## ordered Sn0.5Ge0.25Si0.25 [P-4m2]
TASK results
effective mass of electrons: 0.12 m_e

## Ag [Fm-3m], +1.5% biaxial strain in the (110) plane
EAM (force field) results
mean atomic volume: 17.4 A^3/atom
experiment: unstrained Ag (Fm-3m): volume = 16.87 Å³/atom (diffraction)

## NiAs-type MgTe, [1-100]–[11-20] shear strain: +1.5%
r2SCAN+D3(BJ)-ATM results
remark: without LO-TO splitting
highest optical phonon frequency at Γ: 313 cm-1

## WPt2S6 [C2/m]
hybrid DFT (HSE06) results
remark: doubtful: it includes the strain energy of another functional's geometry
formation energy per atom: -0.32 eV per atom

## TeAsCl [P63mc], +2.4% uniaxial strain along [1-100]
r2SCAN+D3(BJ) results
ΔE vs. the undeformed cell: 3.163 meV per atom
uniaxial tensile stress (negative in compression): 1.569 GPa

## Ga2AlPAs2 [I-4m2]
PET-OMat-S (machine-learned potential) results
remark: without LO-TO splitting
highest optical phonon frequency at Γ: 377 cm-1

## InGa3AlAs5 [R3m]
SevenNet-l3i5 (machine-learned potential) results
remark: without LO-TO splitting
highest optical phonon frequency at Γ: 336 cm-1

## ordered Zr0.5Ti0.5VN [Pm]
hybrid DFT (HSE06) results
remark: doubtful: it includes the strain energy of another functional's geometry
formation energy per atom: -1.12 eV per atom

## Mg4TeSe3 [Pm-3m], +2% biaxial strain in the (111) plane
hybrid DFT (HSE06) results
remark: without LO-TO splitting
highest optical phonon frequency at Γ: 255 cm-1

## MgCdZnO3 [P-3m1], under uniaxial strain of -2% in the [0001] direction
HSEsol results
calculated minimum direct band gap: 2.685 eV

## In4N2PAs [Pm]
PET-OMAD-S (machine-learned potential) results
mean atomic volume: 20.8 A^3/atom

## RbScMnCl6 [P312]
DFT (PBEsol) results
remark: doubtful
effective mass of electrons: 4.74 m_e

## Mg2HfO4 [C2/m]
N12 results
calculated electronic band gap: 4.05 eV

## ZnAg [R-3m], on the lattice of AuAg
DFT (PBEsol) results
ρ0λ within the basal plane: 8.806 10⁻¹⁶ Ω m²
bulk resistivity × MFP, c direction: 8.727 10⁻¹⁶ Ω m²

## NiAlGe [F-43m], under uniaxial strain of +1.6% in the [110] direction
r2SCAN+SOC results
DOS near EF (about ±0.2 eV): 0.332 states/eV per atom
Fermi velocity averaged over the Fermi surface: 9.045 10⁵ m/s
ΔE vs. the undeformed cell: 1.823 meV per atom
uniaxial tensile stress (negative in compression): 2.646 GPa

## LiSO3F [C2/m], +0.75% biaxial strain in the (001) plane
r2SCAN+D3(BJ) results
unit-cell edge length a: 8.505 Å
length of lattice vector b: 7.531 Å
cell parameter along the c axis: 4.666 Å
density: 2.358 g/cm3
mean nearest-neighbor separation: 1.539 Å
minimum first-shell distance around F: 1.572 Å
experiment: LiSO3F (C2/m): a = 8.54, b = 7.62, c = 4.98 Å (crystal structure determination, on the paper's own axes)

## BeCdGe2As4 [I-4]
hybrid DFT (HSE06) results
formation energy per atom: -0.17 eV per atom

## AgInTe2 [I-42m], +1% biaxial strain in the (110) plane
DD-r2SCANH results
calculated electronic band gap: 1.90 eV
experiment: unstrained AgInTe2 (I-42d): band gap = 1.04 eV

## Y2Ni2Sn [Immm]
hybrid DFT (HSE06) results
remark: doubtful: it includes the strain energy of another functional's geometry
formation energy per atom: -0.64 eV per atom

## Ta3VPd4 [I4mm]
PET-OMat-S (machine-learned potential) results
speed of sound (shear waves, polycrystal): 1.922 km s⁻¹
θD from elastic constants: 255.6 K

## Hf2Sn3S10 [P-3m1]
r2SCAN+D3(BJ) results
unit-cell edge length a: 3.647 Å
cell parameter along the c axis: 29.62 Å
density: 5.031 g/cm3
mean nearest-neighbor separation: 2.557 Å
minimum first-shell distance around Sn: 2.566 Å
longest Sn–X distance (X = first-shell neighbor): 2.566 Å

## ZrWMoN2 [Cc]
DFT-LDA results
remark: doubtful: it includes the strain energy of another functional's geometry
formation energy per atom: -0.99 eV per atom

## LuCuSi [P63mc]
hybrid DFT (HSE06) results
C33: 102.9 GPa
C44: 85.27 GPa
polycrystalline Poisson's ratio ν (Hill average): 0.220
longitudinal wave velocity of the polycrystalline aggregate: 4.718 km s⁻¹
speed of sound (shear waves, polycrystal): 2.828 km s⁻¹
θD from elastic constants: 358.9 K

## Hg2Al [P21/m]
hybrid DFT (HSE06) results
remark: doubtful: it relaxed to a cell whose proportions differ from the given one's by over 8%
mean atomic volume: 22.3 A^3/atom